| Crystal | Symmetry | System | Method | Remark | Result | experiment |
|---|---|---|---|---|---|---|
| tungstenite (tungsten(IV) sulfide) | P63/mmc | -1.5% uniaxial strain along [11-20] | r²SCAN+D3(BJ) | - | a 3.163 angstrom; lattice constant c 12.44 angstrom; density ρ 7.713 g/cm3; mean nearest-neighbour distance 2.396 angstrom; shortest S–neighbor distance in the first coordination shell 2.396 angstrom; d_max from S to its first coordination shell 2.409 angstrom | unstrained WS2 (P63/mmc): a = 3.153, c = 12.323 Å (diffraction); unstrained WS2 (tungstenite, P63/mmc): density = 7.7325 g/cm³ (X-ray) |
| AuCdSb3 | I4mm | - | rVV10 | - | density ρ 8.086 g/cm3; mean nearest-neighbour distance 2.900 angstrom; a 4.058 angstrom; lattice constant c 16.82 angstrom; mean distance d_avg of the 10 nearest atoms from the Au site 3.164 angstrom | - |
| In2ScAlO6 | P4/mmm | - | DFT (PBE) | - | atomic volume 11.9 Å³ per atom | - |
| Hf2ZrTiS8 | P-42m | - | MACE-MPA-0 (machine-learned potential) | - | atomic volume 20.2 Å³ per atom | - |
| IrCoSi4 | P4/mmm | - | WC | - | electronic DOS in a window of about ±0.2 eV centered on the Fermi energy 0.336 states/eV per atom | - |
| coesite (silicon(IV) oxide) | - | +2.25% biaxial strain in the (001) plane, other dimensions held | DFT (r2SCAN) | - | calculated minimum vertical band gap 6.327 eV | unstrained SiO2 (P42/mnm): optical gap = 8.75 eV (single crystal, 290 K, optical absorption threshold) |
| Zr2MoWFe8 | P3m1 | - | DFT (PBEsol) | doubtful | atomic volume 12.6 Å³ per atom | - |
| RuNi2Ge | Fm-3m | - | PW91 | - | electronic DOS in a window of about ±0.2 eV centered on the Fermi energy 1.223 states/eV per atom; average Fermi velocity 1.753 10⁵ m/s | - |
| Ga2AlP3 | I-4m2 | +0.75% biaxial strain in the (001) plane | DFT (PBE) | - | atomic volume 21.3 Å³ per atom | - |
| BiSbSe3 | Cc | - | PET-OMAD-S (machine-learned potential) | doubtful: it relaxed to a cell whose proportions differ from the given one's by over 8% | atomic volume 26.8 Å³ per atom | - |
| cubic CsPbBr3 | Pm-3m | - | HSE06@PBE | - | calculated bandgap 1.99 eV | - |
| Ni4GeSi3 | Pm | - | DFT (LDA) | - | ΔEf -0.48 eV atom⁻¹ | - |
| Mg15Eu4Cu4Al | Cmmm | - | PBE+U | - | a 13.23 angstrom; lattice parameter b 19.74 angstrom; lattice constant c 4.373 angstrom | - |
| Mn3AlC | Pm-3m | spins ferromagnetic | DFT (LDA) | - | electronic DOS in a window of about ±0.4 eV centered on the Fermi energy 0.899 states/eV per atom; spin polarisation near the Fermi level -31.22 %; largest local spin magnetic moment μ_spin 1.606 Bohr magnetons | Mn3AlC (perovskite type, Pm-3m): ordered moment = 1.25 μB (for Mn) |
| TiCu | C2/m | - | EAM (force field) | doubtful: it relaxed to a cell whose proportions differ from the given one's by over 8% | lowest Γ-point phonon frequency excluding acoustic modes (imaginary reported as negative) -47.37 cm^-1 | - |
| SiZrO4 | I-4m2 | - | rigid-ion Morse (force field) | doubtful: it relaxed to a cell whose proportions differ from the given one's by over 8%; without LO-TO splitting | maximum zone-center phonon frequency (no LO-TO splitting) 995 cm^-1 | SiZrO4 (zircon, tetragonal, I41/amd): highest zone-centre phonon = 1008 cm⁻¹ (Raman spectroscopy) |